DFT results

Co3Mo4Nb2Ru3 in No. 25, superlattice period 1 + 1 by SOGGA11 → density of states within about 0.4 eV of the Fermi level 1.085 states/eV per atom
Ga2SSe in No. 186 by r²SCAN+D3(BJ) → computed band gap 1.67 eV
Ag3Al2Cu3 in No. 25, superlattice period 1 + 1 by r²SCAN+rVV10 → volume 14.3 Å³ per atom
RbCN in R3m by HSE → median energy of the optical transitions 12.19 eV
GeNa2O3 in No. 36 by PBEsol+D3 (remark: doubtful: it includes the strain energy of another functional's geometry) → formation energy -1.84 eV per atom
Al4Mg4SiZn in No. 47, superlattice period 1 + 1 by r²SCAN → formation energy 0.06 eV per atom
In3GaTeSeS2 in Pm, 1 + 1 superlattice by GGA-PBEsol → mean distance from Se to its 3 nearest neighbours 2.675 Å, mean distance from Te to its 3 nearest neighbours 2.712 Å
chalcopyrite AgGaS2 in I-42d by r²SCAN → formation energy -0.64 eV per atom [observed: formation enthalpy -302.8 kJ/mol (298 K, EMF)]
CZr4 in No. 221 by r²SCAN → volume 19.8 Å³ per atom
Cl2Fe, two-dimensional crystal by PET-OMat-S (machine-learned potential) (remark: doubtful: it includes the strain energy of another functional's geometry) → formation energy -0.90 eV per atom
HSe2V, two-dimensional crystal, bilayer, one layer rotated by 180°, Se directly above Se by HISS → computed band gap 2.13 eV
scheelite-type CaMoO4 by PET-OMat-S+D3(BJ) (machine-learned potential) → volume 13.0 Å³ per atom [observed: volume 12.99 Å³/atom (298 K, diffraction)]